Zn<sub>2</sub>Si<sub>2</sub>C<sub>3</sub> (space group R3m); PET-OMat-S (machine-learned potential); volume per atom 11.4 Å^3/atom
Sc<sub>2</sub>Ge<sub>2</sub>Te<sub>5</sub> (space group P-3m1), -1% biaxial strain in the (11-20) plane; rev-vdW-DF2; strain-induced change in total energy 1.532 meV/atom; average of the two in-plane principal stresses (tension taken as positive) -0.826 GPa
Hf<sub>3</sub>SnSe<sub>8</sub> (space group P-3m1), on the lattice of Hf3SnS8; PBE+D3(BJ); mean nearest-neighbour distance 2.638 Å; ⟨d<sub>NN</sub>⟩ (Se site, 3-fold coordination) 2.638 Å
zincblende InP; PBE; volume per atom 26.5 Å^3/atom [lab value: volume = 25.27 Å³/atom (diffraction)]
Ca<sub>2</sub>SnGeF<sub>8</sub> (space group P4mm), at 3 GPa; r2SCAN+rVV10; volume per atom 12.9 Å^3/atom
ZnSnN<sub>2</sub> (space group Pm); HSE06 (remark: doubtful: it includes the strain energy of another functional's geometry); energy relative to the ordered Pna21 structure 109.0 meV/atom
TaNb4P5 (space group P-6m2); optB88-vdW (remark: doubtful: it includes the strain energy of another functional's geometry); E<sub>form</sub> -0.96 eV per atom
TaMoGeSi<sub>3</sub> (space group Amm2); PET-OMat-S (machine-learned potential); volume per atom 14.6 Å^3/atom
OsTcO<sub>6</sub> (space group P4/mmm), +1% uniaxial strain along [001]; PET-OMAD-S (machine-learned potential); strain-induced change in total energy 2.171 meV/atom; uniaxial normal stress (compression negative) 5.346 GPa
Ba<sub>2</sub>CaMoO<sub>6</sub> (space group Fm-3m); SevenNet-0 (machine-learned potential); volume per atom 15.4 Å^3/atom [lab value: volume = 14.71 Å³/atom (diffraction)]
1T-SnSSe, P3m1 order with 50% unlike pairs; LDA (remark: doubtful: it includes the strain energy of another functional's geometry); E<sub>rel</sub> (reference: P3m1 ordering, 20% unlike pairs) 2.273 meV/atom
3C-SiC (space group F-43m); LDA; theoretical bandgap 1.32 eV [lab value: band gap = 2.4 eV (beta)]
ilmenite-type ZnSiO<sub>3</sub> (space group R-3), +1.5% uniaxial strain along [1-100]; rigid-ion Morse (force field); strain-induced change in total energy 1.238 meV/atom; uniaxial normal stress (compression negative) 2.897 GPa
TiSF<sub>2</sub> (space group P4/mmm); PET-OMAD-S (machine-learned potential); C<sub>44</sub> 34.22 GPa; ν<sub>VRH</sub> 0.275; aggregate compressional wave velocity V<sub>P</sub> 7.691 km s⁻¹; S-wave velocity of the polycrystalline material 4.282 km s⁻¹; Θ<sub>D</sub> (elastic) 547.9 K
Ag2CuSn (space group Pmm2); PBEsol; volume per atom 16.8 Å^3/atom
TiTa (space group Cmmm), +1.2% uniaxial strain along [100]; PBE; density of states N(E) averaged over approximately E<sub>F</sub> ± 0.2 eV 1.841 states/eV per atom; average v<sub>F</sub> 3.439 10⁵ m/s; strain-induced change in total energy 0.699 meV/atom; uniaxial normal stress (compression negative) 0.818 GPa
Ag<sub>5</sub>CuSn<sub>2</sub> (space group Pmm2), +2.4% uniaxial strain along [100]; PBE; largest Sn–ligand distance in the first coordination shell 3.041 Å; average transverse strain -0.871 %
rock-salt ZrC (space group Fm-3m), +1.5% uniaxial strain along [001]; PET-MAD-S 1.6 (machine-learned potential); volume per atom 13.3 Å^3/atom [lab value: unstrained ZrC (Fm-3m): volume = 12.98 Å³/atom (298 K, diffraction)]
YSc<sub>3</sub>GaN<sub>5</sub> (space group R3m); PBEsol; volume per atom 11.4 Å^3/atom
CaZn<sub>5</sub>O<sub>6</sub> (space group P3m1); revPBE+D3(BJ); volume per atom 13.0 Å^3/atom
ZnCd<sub>3</sub>O<sub>4</sub> (space group P-43m); PW91; volume per atom 15.5 Å^3/atom
BaYbMg<sub>4</sub>Bi<sub>4</sub> (space group C2/m); SevenNet-0 (machine-learned potential); modulus of rigidity (Hill average) 11.01 GPa; E<sub>VRH</sub> 29.37 GPa
Pt<sub>2</sub>GaBi (space group Pmmn), -3% biaxial strain in the (001) plane, other dimensions held; SCAN; density of states N(E) averaged over approximately E<sub>F</sub> ± 0.2 eV 0.341 states/eV per atom
HfZr<sub>3</sub>S<sub>8</sub> (space group I-42m), at 1.5 GPa; GFN1-xTB (tight binding); volume per atom 20.6 Å^3/atom